When orthorhombic MgZn4Se4Te (space group No. 44) is calculated with HSE06, the theoretical minimum vertical band gap is 2.192 eV. We ran DD-r²SCANH on cubic CaAgRhH6 (space group No. 216) (+1.5% uniaxial strain along [001]) and found that its theoretical minimum vertical band gap is 5.169 eV. We ran PBEsol+D3(BJ) on trigonal CsPbBiI6 (space group No. 149) and found that its theoretical minimum vertical band gap is 2.641 eV. We ran LC-ωPBE+SOC on hexagonal PbTe (space group No. 194) and found that its theoretical minimum vertical band gap is 3.123 eV. As measured, PbTe (rocksalt, Fm-3m) has a smallest direct gap of 0.32 eV (300 K). When orthorhombic Ga2AlAs3 (space group No. 21) is calculated with DD-RSH-CAM, the theoretical minimum vertical band gap is 1.824 eV. When tetragonal Rb2ZnSiTe4 (space group No. 121) is calculated with PBE0, the theoretical minimum vertical band gap is 2.800 eV, the shear modulus (VRH average) is 9.87 GPa, the Young's modulus E in the Hill approximation is 24.93 GPa, the elastic stiffness coefficient c11 is 28.62 GPa, the elastic stiffness coefficient c12 is 11.08 GPa and the elastic stiffness coefficient c13 is 6.34 GPa. We ran PBE0 on SnHf2SiO8 (space group P2/m) (on the lattice of SnGe2SiO8) and found that its theoretical minimum vertical band gap is 5.725 eV. We ran WC on hexagonal RbZnAs (space group No. 187) (on the lattice of KZnAs) (remark: doubtful: the result may owe much to the strain of another method's geometry) and found that its theoretical minimum vertical band gap is 0.390 eV. When monoclinic In2S3 (space group No. 12) (+1% biaxial strain in the (001) plane) is calculated with CAM-B3LYP+SOC, the theoretical minimum vertical band gap is 4.383 eV. In experiments on unstrained In2S3 (β, I41/amd), the smallest direct gap is 2.03 eV (300 K, optical). We ran B3PW91 on elpasolite Cs2AgInCl6 and found that its theoretical minimum vertical band gap is 2.693 eV. We ran r²SCAN+SOC on trigonal ordered Mg0.5Hg0.5Te (space group No. 156) and found that its theoretical minimum vertical band gap is 0.390 eV. When rhombohedral CrCl3 (space group No. 167) is calculated with r²SCANh, the theoretical minimum vertical band gap is 2.782 eV and the largest on-site spin moment is 2.824 Bohr magnetons. When CrCl3 (hexagonal) is measured, the ordered moment is 2.7 μB (for Cr, neutron diffraction). When CrCl3 (monoclinic layered, C2/m) is measured, the optical gap is 3.1 eV (optical transmission). When NaCl-type GaN is calculated with HSE06, the theoretical minimum vertical band gap is 4.191 eV. As measured, GaN (P63mc) has a band gap of 3.5 eV (bulk). We ran HSE06 on LiLuPdSn (space group F-43m) (on the lattice of LiLuNiSn) and found that its theoretical minimum vertical band gap is 1.255 eV. When ScGaAl2N4 (space group Pm) (-1% biaxial strain in the (100) plane) is calculated with r2SCAN, the theoretical minimum vertical band gap is 3.816 eV. When rhombohedral CaSc2SnO6 (space group No. 146) (on the lattice of CaY2SnO6) is calculated with DD-r²SCANH, the theoretical minimum vertical band gap is 5.760 eV. We ran rSCAN on bcc SF6 (space group Im-3m) (at 4 GPa) and found that its theoretical minimum vertical band gap is 7.495 eV. We ran r²SCAN0 on SrGaBS4 (space group P4/nbm) and found that its theoretical minimum vertical band gap is 4.608 eV. We ran HSE06 on ZnAl2SnN4 (space group I-4) and found that its theoretical minimum vertical band gap is 3.028 eV and its hole effective mass (harmonic mean over directions) is 0.646 mₑ. When Ba2SSe (space group R-3m) (-2.4% uniaxial strain along [0001], other dimensions held) is calculated with LDA (VWN), the theoretical minimum vertical band gap is 2.021 eV. We ran evGW@r²SCAN on monoclinic ordered AlSe0.5S0.5 (space group No. 10) and found that its theoretical minimum vertical band gap is 3.113 eV. When monoclinic YBiO4 (space group No. 15) is calculated with HSE06, the theoretical minimum vertical band gap is 2.563 eV and the hole effective mass (harmonic mean over directions) is 4.104 mₑ. When monoclinic LiLu2TaO6 (space group No. 14) is calculated with HSE06, the theoretical minimum vertical band gap is 5.917 eV. When orthorhombic InAl3P3As (space group No. 25) (on the lattice of GaAl3P3As) is calculated with HSEsol, the theoretical minimum vertical band gap is 2.047 eV.